Task: estimate the r2SCAN, harmonic result for TiNiRh2 in P42/mmc.
Answer: min ω_opt(Γ) (r2SCAN, < 0 if imaginary) 131 cm⁻¹, max. phonon frequency at q = 0 (r2SCAN, without NAC) 251 cm⁻¹, r2SCAN minimum phonon frequency ω_min over cell-doubling modes (< 0 if imaginary) 75 cm⁻¹, frequency of the leading phonon instability in r²SCAN (negative, 0 if no mode is unstable) 0 cm⁻¹, phonon cutoff frequency from r2SCAN 276 cm⁻¹ and centre of gravity of the r²SCAN vibrational density of states 187 cm⁻¹

Task: estimate the r2SCAN, harmonic result for Cu3 P8 Zr6 in Pm.
Answer: min ω_opt(Γ) (r2SCAN, < 0 if imaginary) 74 cm⁻¹, max. phonon frequency at q = 0 (r2SCAN, without NAC) 387 cm⁻¹, r2SCAN minimum phonon frequency ω_min over cell-doubling modes (< 0 if imaginary) 37 cm⁻¹, frequency of the leading phonon instability in r²SCAN (negative, 0 if no mode is unstable) 0 cm⁻¹, phonon cutoff frequency from r2SCAN 388 cm⁻¹ and centre of gravity of the r²SCAN vibrational density of states 222 cm⁻¹

Q: What does r2SCAN, harmonic give for GaBF4 in Pnma?
A: The min ω_opt(Γ) (r2SCAN, < 0 if imaginary) is 30 cm⁻¹, the max. phonon frequency at q = 0 (r2SCAN, without NAC) is 1147 cm⁻¹, the r2SCAN minimum phonon frequency ω_min over cell-doubling modes (< 0 if imaginary) is 23 cm⁻¹, the frequency of the leading phonon instability in r²SCAN (negative, 0 if no mode is unstable) is 0 cm⁻¹, the phonon cutoff frequency from r2SCAN is 1153 cm⁻¹ and the centre of gravity of the r²SCAN vibrational density of states is 377 cm⁻¹.

Q: What does r2SCAN, harmonic give for Zr2N2Te in Immm?
A: The min ω_opt(Γ) (r2SCAN, < 0 if imaginary) is 32 cm⁻¹, the max. phonon frequency at q = 0 (r2SCAN, without NAC) is 625 cm⁻¹, the r2SCAN minimum phonon frequency ω_min over cell-doubling modes (< 0 if imaginary) is -33 cm⁻¹, the frequency of the leading phonon instability in r²SCAN (negative, 0 if no mode is unstable) is -33 cm⁻¹ and the phonon cutoff frequency from r2SCAN is 751 cm⁻¹.

Q: What does r2SCAN+rVV10, harmonic give for Hf2 K1 Se4 in Cmcm?
A: The min ω_opt(Γ) (r2SCAN, < 0 if imaginary) is 28 cm⁻¹, the max. phonon frequency at q = 0 (r2SCAN, without NAC) is 235 cm⁻¹, the r2SCAN minimum phonon frequency ω_min over cell-doubling modes (< 0 if imaginary) is 11 cm⁻¹, the frequency of the leading phonon instability in r²SCAN (negative, 0 if no mode is unstable) is 0 cm⁻¹, the phonon cutoff frequency from r2SCAN is 243 cm⁻¹ and the centre of gravity of the r²SCAN vibrational density of states is 130 cm⁻¹.

Task: estimate the r2SCAN+rVV10, harmonic result for AlB12C6N10 in Amm2.
Answer: min ω_opt(Γ) (r2SCAN, < 0 if imaginary) 23 cm⁻¹, max. phonon frequency at q = 0 (r2SCAN, without NAC) 1552 cm⁻¹, r2SCAN minimum phonon frequency ω_min over cell-doubling modes (< 0 if imaginary) 12 cm⁻¹, frequency of the leading phonon instability in r²SCAN (negative, 0 if no mode is unstable) 0 cm⁻¹, phonon cutoff frequency from r2SCAN 1604 cm⁻¹ and centre of gravity of the r²SCAN vibrational density of states 820 cm⁻¹

Task: estimate the r2SCAN, harmonic result for Al1 B3 C3 in R-3c.
Answer: min ω_opt(Γ) (r2SCAN, < 0 if imaginary) 122 cm⁻¹, max. phonon frequency at q = 0 (r2SCAN, without NAC) 1227 cm⁻¹, r2SCAN minimum phonon frequency ω_min over cell-doubling modes (< 0 if imaginary) 89 cm⁻¹, frequency of the leading phonon instability in r²SCAN (negative, 0 if no mode is unstable) 0 cm⁻¹, phonon cutoff frequency from r2SCAN 1327 cm⁻¹ and centre of gravity of the r²SCAN vibrational density of states 699 cm⁻¹

In the lab, LiIO3 (P63) shows a highest zone-centre phonon of 848 cm⁻¹ (single crystal, E1 polar mode, Raman).
Q: What does r2SCAN, harmonic give for LiIO3 (lithium iodate) in Pnma?
A: The min ω_opt(Γ) (r2SCAN, < 0 if imaginary) is 85 cm⁻¹, the max. phonon frequency at q = 0 (r2SCAN, without NAC) is 781 cm⁻¹, the r2SCAN minimum phonon frequency ω_min over cell-doubling modes (< 0 if imaginary) is 53 cm⁻¹, the frequency of the leading phonon instability in r²SCAN (negative, 0 if no mode is unstable) is 0 cm⁻¹, the phonon cutoff frequency from r2SCAN is 819 cm⁻¹ and the centre of gravity of the r²SCAN vibrational density of states is 340 cm⁻¹.

Task: estimate the r2SCAN+rVV10, harmonic result for Hf2 O9 Rb1 Y3 in P2_1/m.
Answer: min ω_opt(Γ) (r2SCAN, < 0 if imaginary) -46 cm⁻¹, max. phonon frequency at q = 0 (r2SCAN, without NAC) 842 cm⁻¹, r2SCAN minimum phonon frequency ω_min over cell-doubling modes (< 0 if imaginary) -49 cm⁻¹, frequency of the leading phonon instability in r²SCAN (negative, 0 if no mode is unstable) -49 cm⁻¹ and phonon cutoff frequency from r2SCAN 842 cm⁻¹

Q: What does r2SCAN, harmonic give for O6 Rh1 Tc2 in P-31m?
A: The min ω_opt(Γ) (r2SCAN, < 0 if imaginary) is 139 cm⁻¹, the max. phonon frequency at q = 0 (r2SCAN, without NAC) is 746 cm⁻¹, the r2SCAN minimum phonon frequency ω_min over cell-doubling modes (< 0 if imaginary) is 106 cm⁻¹, the frequency of the leading phonon instability in r²SCAN (negative, 0 if no mode is unstable) is 0 cm⁻¹, the phonon cutoff frequency from r2SCAN is 765 cm⁻¹ and the centre of gravity of the r²SCAN vibrational density of states is 421 cm⁻¹.

Task: estimate the r2SCAN, harmonic result for TaNb2AuC2S in R3m.
Answer: min ω_opt(Γ) (r2SCAN, < 0 if imaginary) 58 cm⁻¹, max. phonon frequency at q = 0 (r2SCAN, without NAC) 628 cm⁻¹, r2SCAN minimum phonon frequency ω_min over cell-doubling modes (< 0 if imaginary) 25 cm⁻¹, frequency of the leading phonon instability in r²SCAN (negative, 0 if no mode is unstable) 0 cm⁻¹, phonon cutoff frequency from r2SCAN 662 cm⁻¹ and centre of gravity of the r²SCAN vibrational density of states 305 cm⁻¹

Q: What does r2SCAN, harmonic give for C3 Hf2 In3 O2 Sc7 Sr2 in P4mm?
A: The min ω_opt(Γ) (r2SCAN, < 0 if imaginary) is 49 cm⁻¹, the max. phonon frequency at q = 0 (r2SCAN, without NAC) is 597 cm⁻¹, the r2SCAN minimum phonon frequency ω_min over cell-doubling modes (< 0 if imaginary) is 19 cm⁻¹, the frequency of the leading phonon instability in r²SCAN (negative, 0 if no mode is unstable) is 0 cm⁻¹, the phonon cutoff frequency from r2SCAN is 668 cm⁻¹ and the centre of gravity of the r²SCAN vibrational density of states is 238 cm⁻¹.

Task: estimate the r2SCAN, harmonic result for Li11Ti5O16 in P-1.
Answer: min ω_opt(Γ) (r2SCAN, < 0 if imaginary) -345 cm⁻¹, max. phonon frequency at q = 0 (r2SCAN, without NAC) 726 cm⁻¹, r2SCAN minimum phonon frequency ω_min over cell-doubling modes (< 0 if imaginary) -345 cm⁻¹, frequency of the leading phonon instability in r²SCAN (negative, 0 if no mode is unstable) -345 cm⁻¹ and phonon cutoff frequency from r2SCAN 788 cm⁻¹

Q: What does r2SCAN+rVV10, harmonic give for ScGe6Te2 in R-3m?
A: The min ω_opt(Γ) (r2SCAN, < 0 if imaginary) is 19 cm⁻¹, the max. phonon frequency at q = 0 (r2SCAN, without NAC) is 290 cm⁻¹, the r2SCAN minimum phonon frequency ω_min over cell-doubling modes (< 0 if imaginary) is 9 cm⁻¹, the frequency of the leading phonon instability in r²SCAN (negative, 0 if no mode is unstable) is 0 cm⁻¹, the phonon cutoff frequency from r2SCAN is 290 cm⁻¹ and the centre of gravity of the r²SCAN vibrational density of states is 169 cm⁻¹.

Task: estimate the r2SCAN, harmonic result for Ag2 Pd1 in C2/m.
Answer: min ω_opt(Γ) (r2SCAN, < 0 if imaginary) 78 cm⁻¹, max. phonon frequency at q = 0 (r2SCAN, without NAC) 189 cm⁻¹, r2SCAN minimum phonon frequency ω_min over cell-doubling modes (< 0 if imaginary) 44 cm⁻¹, frequency of the leading phonon instability in r²SCAN (negative, 0 if no mode is unstable) 0 cm⁻¹, phonon cutoff frequency from r2SCAN 189 cm⁻¹ and centre of gravity of the r²SCAN vibrational density of states 122 cm⁻¹

In the lab, CdSe (P63mc) shows a zone-centre TO phonon of 5.13 THz.
Task: estimate the r2SCAN, harmonic result for CdSe in Fm-3m.
Answer: min ω_opt(Γ) (r2SCAN, < 0 if imaginary) 91 cm⁻¹, max. phonon frequency at q = 0 (r2SCAN, without NAC) 91 cm⁻¹, r2SCAN minimum phonon frequency ω_min over cell-doubling modes (< 0 if imaginary) -48 cm⁻¹, frequency of the leading phonon instability in r²SCAN (negative, 0 if no mode is unstable) -48 cm⁻¹ and phonon cutoff frequency from r2SCAN 166 cm⁻¹

Q: What does r2SCAN, harmonic give for Ir2GaAl in P4/mmm?
A: The min ω_opt(Γ) (r2SCAN, < 0 if imaginary) is 106 cm⁻¹, the max. phonon frequency at q = 0 (r2SCAN, without NAC) is 301 cm⁻¹, the r2SCAN minimum phonon frequency ω_min over cell-doubling modes (< 0 if imaginary) is 83 cm⁻¹, the frequency of the leading phonon instability in r²SCAN (negative, 0 if no mode is unstable) is 0 cm⁻¹, the phonon cutoff frequency from r2SCAN is 385 cm⁻¹ and the centre of gravity of the r²SCAN vibrational density of states is 186 cm⁻¹.

Q: What does r2SCAN, harmonic give for Al2 Ge1 Ti1 in I4/mmm?
A: The min ω_opt(Γ) (r2SCAN, < 0 if imaginary) is 146 cm⁻¹, the max. phonon frequency at q = 0 (r2SCAN, without NAC) is 372 cm⁻¹, the r2SCAN minimum phonon frequency ω_min over cell-doubling modes (< 0 if imaginary) is 108 cm⁻¹, the frequency of the leading phonon instability in r²SCAN (negative, 0 if no mode is unstable) is 0 cm⁻¹, the phonon cutoff frequency from r2SCAN is 411 cm⁻¹ and the centre of gravity of the r²SCAN vibrational density of states is 230 cm⁻¹.

Measurements on Fe2SiO4 (Pnma) find a highest zone-centre phonon of 947 cm⁻¹ (293 K, polarized Raman spectroscopy).
Q: What does harmonic phonons (r2SCAN, with PBEsol+U's Born charges) give for gamma-Fe2SiO4 in Fd-3m?
A: The min ω_opt(Γ) (r2SCAN, < 0 if imaginary) is 142 cm⁻¹, the max. phonon frequency at q = 0 (r2SCAN, without NAC) is 920 cm⁻¹, the r2SCAN minimum phonon frequency ω_min over cell-doubling modes (< 0 if imaginary) is 95 cm⁻¹, the frequency of the leading phonon instability in r²SCAN (negative, 0 if no mode is unstable) is 0 cm⁻¹, the phonon cutoff frequency from r2SCAN is 990 cm⁻¹ and the centre of gravity of the r²SCAN vibrational density of states is 413 cm⁻¹.

Q: What does r2SCAN, harmonic give for Al3 B1 C1 in P6_3cm?
A: The min ω_opt(Γ) (r2SCAN, < 0 if imaginary) is 119 cm⁻¹, the max. phonon frequency at q = 0 (r2SCAN, without NAC) is 863 cm⁻¹, the r2SCAN minimum phonon frequency ω_min over cell-doubling modes (< 0 if imaginary) is 98 cm⁻¹, the frequency of the leading phonon instability in r²SCAN (negative, 0 if no mode is unstable) is 0 cm⁻¹, the phonon cutoff frequency from r2SCAN is 863 cm⁻¹ and the centre of gravity of the r²SCAN vibrational density of states is 448 cm⁻¹.

Q: What does r2SCAN+rVV10, harmonic give for Ca7 Ge2 S6 in R-3m?
A: The min ω_opt(Γ) (r2SCAN, < 0 if imaginary) is 47 cm⁻¹, the max. phonon frequency at q = 0 (r2SCAN, without NAC) is 350 cm⁻¹, the r2SCAN minimum phonon frequency ω_min over cell-doubling modes (< 0 if imaginary) is 24 cm⁻¹, the frequency of the leading phonon instability in r²SCAN (negative, 0 if no mode is unstable) is 0 cm⁻¹, the phonon cutoff frequency from r2SCAN is 358 cm⁻¹ and the centre of gravity of the r²SCAN vibrational density of states is 197 cm⁻¹.

Q: What does r2SCAN+rVV10, harmonic give for Be1 Sc2 Te4 in Pnma?
A: The min ω_opt(Γ) (r2SCAN, < 0 if imaginary) is 39 cm⁻¹, the max. phonon frequency at q = 0 (r2SCAN, without NAC) is 445 cm⁻¹, the r2SCAN minimum phonon frequency ω_min over cell-doubling modes (< 0 if imaginary) is 24 cm⁻¹, the frequency of the leading phonon instability in r²SCAN (negative, 0 if no mode is unstable) is 0 cm⁻¹, the phonon cutoff frequency from r2SCAN is 457 cm⁻¹ and the centre of gravity of the r²SCAN vibrational density of states is 167 cm⁻¹.

Task: estimate the r2SCAN+rVV10, harmonic result for Cu1 Rb2 Se2 Ta1 Te2 in Fdd2.
Answer: min ω_opt(Γ) (r2SCAN, < 0 if imaginary) 12 cm⁻¹, max. phonon frequency at q = 0 (r2SCAN, without NAC) 288 cm⁻¹, r2SCAN minimum phonon frequency ω_min over cell-doubling modes (< 0 if imaginary) 6 cm⁻¹, frequency of the leading phonon instability in r²SCAN (negative, 0 if no mode is unstable) 0 cm⁻¹, phonon cutoff frequency from r2SCAN 291 cm⁻¹ and centre of gravity of the r²SCAN vibrational density of states 111 cm⁻¹

Q: What does r2SCAN, harmonic give for cubic perovskite rubidium tantalate?
A: The min ω_opt(Γ) (r2SCAN, < 0 if imaginary) is -134 cm⁻¹, the max. phonon frequency at q = 0 (r2SCAN, without NAC) is 487 cm⁻¹, the r2SCAN minimum phonon frequency ω_min over cell-doubling modes (< 0 if imaginary) is -79 cm⁻¹, the frequency of the leading phonon instability in r²SCAN (negative, 0 if no mode is unstable) is -134 cm⁻¹ and the phonon cutoff frequency from r2SCAN is 876 cm⁻¹.